{"formula": "AlN", "sg": "P63/mmc", "case": "at 3 GPa", "experiment": "AlN (P63mc) at ambient pressure: volume 10.43 Å³/atom (diffraction)", "xc": "r2SCAN+rVV10", "V/N [A^3/atom]": 13.9}
{"formula": "MnP-type NiGe", "case": "+1% biaxial strain in the (001) plane", "experiment": "unstrained NiGe (Pnma): volume 13.40 Å³/atom (diffraction)", "xc": "DFT-PBEsol", "V/N [A^3/atom]": 13.2}
{"formula": "InGaPSb", "sg": "Pmm2, No. 25", "case": "+2% biaxial strain in the (001) plane", "xc": "DFT-r2SCAN", "V/N [A^3/atom]": 27.7}
{"formula": "Cs4Ti2S5", "sg": "Cm, No. 8", "xc": "DFT-PBEsol", "V/N [A^3/atom]": 39.4}
{"formula": "TaW3", "sg": "Ama2, No. 40", "xc": "PET-OMat-S (machine-learned potential)", "V/N [A^3/atom]": 16.9}
{"formula": "δ-MoN", "sg": "P63mc", "case": "+2.25% uniaxial strain along [0001]", "experiment": "unstrained MoN (P63mc): volume 10.01 Å³/atom (diffraction)", "xc": "PET-MAD-S 1.6 (machine-learned potential)", "V/N [A^3/atom]": 10.1}
{"formula": "wurtzite CdSe", "sg": "P6_3mc, No. 186", "case": "+1.5% biaxial strain in the (0001) plane", "experiment": "unstrained CdSe (P63mc): volume 28.05 Å³/atom (diffraction)", "xc": "Stillinger-Weber (force field)", "V/N [A^3/atom]": 28.3}
{"formula": "K2BaGeO4", "sg": "I-4, No. 82", "case": "at 6 GPa", "xc": "WC", "V/N [A^3/atom]": 16.8}